Simulation summary

ordered Ta0.5Nb0.5Ga3 in #123 by DFT (r2SCAN) → unit-cell edge length a 3.789 angstrom, unit-cell edge length c 8.692 angstrom
WGe2 in I4/mmm, (100) surface, 6.7 Å film by r2SCAN+rVV10 → vacuum work function 4.95 eV
Al2NiRh in #123 by DFT (PBE) → unit-cell edge length a 2.959 angstrom, unit-cell edge length c 5.871 angstrom, density 6.962 g/cm^3, mean nearest-neighbour distance 2.539 angstrom, closest atom–atom distance 2.522 angstrom
CdIn4MgO8 in #216 by DFT (PBEsol) → calculated largest spacing between adjacent energy levels near the Fermi level 1.385 eV, calculated energy of the lowest unoccupied state relative to the highest occupied state 1.385 eV
As2BaCu2 in #139 by SevenNet-0 (machine-learned potential) → formation enthalpy -0.54 eV per atom
orthorhombic GeS in Pnma, sheet, 3 layers by PBE0@PBE → ionization potential 5.75 eV; vs experiment: GeS (orthorhombic layered, Pnma): ionisation energy 5.74 eV (XPS)
SrPbRuFeO6 in F-43m by AM05 → density of states N(E) averaged over approximately EF ± 0.4 eV 0.519 states/eV per atom, spin polarization ratio near the Fermi energy 31.25 %, max. atomic spin moment ms 3.670 μ_B
L10 AuCu (110) in #123, 4.0 Å film by DFT (r2SCAN) (remark: doubtful: it includes the strain energy of another functional's geometry) → E_surf 1.25 J/m2
CdZnS2, (11-20) film, about 8 Å thick (on the ordered crystal's own axes) by DFT (PBE) → conduction band minimum below the vacuum level 3.91 eV
AgAl3 in #12 by DFT (PBEsol) → closest atom–atom distance 2.734 angstrom
YScInN3 in P3m1, (11-20) surface, 10.1 Å film by hybrid DFT (HSE06) → ionization potential 4.16 eV
L12 Co3Nb in #221, Ta_Nb center, 1 in 8 by DFT (r2SCAN) (remark: doubtful: it includes the strain energy of another functional's geometry) → energy of substitution -0.44 eV
CeSn3 in #221 by MACE-MPA-0 (machine-learned potential) → atomic volume 26.1 A^3/atom; vs experiment: volume 26.14 Å³/atom (diffraction)
c-boron nitride (110), 10.2 Å film by WC (remark: doubtful: it includes the strain energy of another functional's geometry) → E_surf 3.37 J/m2
Ca2InN in Cmcm by DFT (PBEsol) (remark: doubtful: differences from other cells or methods may come from unequal k-meshes, smearings or other settings) → bulk elastic modulus 49 GPa
Al5N6Sc in #146, Vac_N^{0} center (site 2 of 4), 24-atom cell by DFT-LDA (remark: doubtful) → total spin moment per cell 0.421 μ_B, max. atomic spin moment ms 0.110 μ_B
S4Se2Sn3 in #12, nanosheet, 2 layers by PBE+D3(BJ) → calculated energy band gap 0.89 eV
WTiO4 in I-4m2, (100) surface, 5.9 Å film by DFT (PBE) → vacuum work function 4.34 eV
Mg2SSb2Se5, nanosheet by DFT (r2SCAN) (remark: doubtful) → ionization potential 6.24 eV
phenacite-type germanium nitride, Vac_N^{0} center (site 2 of 2), 28-atom cell, N-rich by DFT-LDA (remark: doubtful: it includes the strain energy of another functional's geometry) → defect formation energy 3.64 eV
LuO6ScY2 in #146 by SevenNet-l3i5 (machine-learned potential) → atomic volume 14.9 A^3/atom
Al4OsRu (100) in #12, 16.7 Å film by MS2 → vacuum work function 3.06 eV
Fe4Ni (110) in #87, 8.8 Å film by DFT (PBEsol) → E_surf 2.99 J/m2
osbornite (titanium nitride), Nb_Ti center, 1 in 16 by DFT-LDA (remark: doubtful: it includes the strain energy of another functional's geometry) → energy of substitution 1.65 eV